Simulation summary

Compound  Symmetry  Case  expt.  Method  Remark  ω_max(Γ) [cm-1]
PtSrSi3  I4mm  -  -  DFT (PBEsol)  without LO-TO splitting  369
Al2CuCo  Pmc21  -  -  PET-OMat-S (machine-learned potential)  without LO-TO splitting  438
SnNaBr3  Cmc21  -  -  r2SCAN+rVV10  without LO-TO splitting  192
Hg4STe3  Pmm2  -  -  Stillinger-Weber (force field)  without LO-TO splitting  327
AlZn2LiO4  I-42m  -  -  r2SCAN meta-GGA  without LO-TO splitting  710
Al4P3As  I-42m  +2.4% uniaxial strain along [001]  -  DFT (PBEsol)  without LO-TO splitting  426
CdCuAgSc  F-43m  -  -  DFT (PBEsol)  without LO-TO splitting  219
Ca2RhCuGa  Imm2  at 2 GPa  -  DFT (PBEsol)  without LO-TO splitting  242
Al3InSc2N6  P3m1  -  -  DFT (PBEsol)  without LO-TO splitting  739
WAs2  C2/m  +0.5% equibiaxial strain in (001)  -  r2SCAN meta-GGA  without LO-TO splitting  285
MoGe  P4/nmm  -  -  DFT (PBEsol)  doubtful: the smearing may have much effect on the result; without LO-TO splitting  250
NaZr2PTe2  R-3m  -  -  HSE06 hybrid DFT  without LO-TO splitting  358
Zn3Hg2Pb2Te7  R3m  at the lattice parameters of Cd2Hg2Zn3Te7  -  r2SCAN meta-GGA  without LO-TO splitting  197
BaMgAu2In2  P-3m1  -  -  DFT-LDA  without LO-TO splitting  202
CuNiPtHf  F-43m  -  -  DFT (PBEsol)  without LO-TO splitting  181
PbSn2Si  I-42d  +1% [110] uniaxial strain  -  r2SCAN meta-GGA  without LO-TO splitting  321
h-BN  -  +1% [11-20] uniaxial strain  unstrained BN (hexagonal, AA' stacking, P63/mmc): highest zone-centre phonon 1367 cm⁻¹ (infrared spectroscopy)  rev-vdW-DF2  without LO-TO splitting  1326
elpasolite CuNaK2F6  -  -  -  DFT (PBEsol)  without LO-TO splitting  507
Ca2MnO3  P-3m1  -  -  HSE06 hybrid DFT  without LO-TO splitting  528
Rb2PdAsP  P21/m  -  -  r2SCAN meta-GGA  without LO-TO splitting  406
HfPtGa  P63/mmc  -  -  r2SCAN meta-GGA  without LO-TO splitting  226
β-MnNi  -  +4.5% [111] uniaxial strain  -  DFT (PBEsol)  without LO-TO splitting  261
Li2AgZn  P4/mmm  at 6 GPa  -  r2SCAN meta-GGA  without LO-TO splitting  451
HfZnCu2Se4  I-42m  -  -  DFT (PBEsol)  without LO-TO splitting  237